DFT results

ScC2 (P6/mmm), cell parameters taken from ScB2 by GGA-PBE → calculated E_gap 0.00 eV
body-centered tetragonal In, -2.4% uniaxial deformation along [100] by r²SCAN → cell volume per atom 26.2 Å3/atom [measured: unstrained In (I4/mmm): volume = 25.49 Å³/atom (diffraction)]
wurtzite ZnS, ε_biax = -1% in the (0001) plane by GGA-PBEsol → polycrystalline longitudinal elastic wave velocity v_l 5.501 km s⁻¹, transverse wave speed c_T in a polycrystalline solid 2.817 km s⁻¹, Debye temperature (elastic) 352.6 K [measured: unstrained ZnS (F-43m): longitudinal speed of sound = 5.398 km/s (295 K, Voigt-Reuss-Hill average of measured elastic constants), transverse speed of sound = 2.78 km/s (from the shear modulus and density); unstrained ZnS (cubic, F-43m): Debye temperature = 315 K (300 K)]
zinc-blende SiC, uniaxial [110] strain of +2.4%, laterally clamped by GFN1-xTB (tight binding) → conduction-band effective mass 0.44 m_0 [measured: unstrained SiC (zincblende, F-43m): electron mass = 0.31 m_e]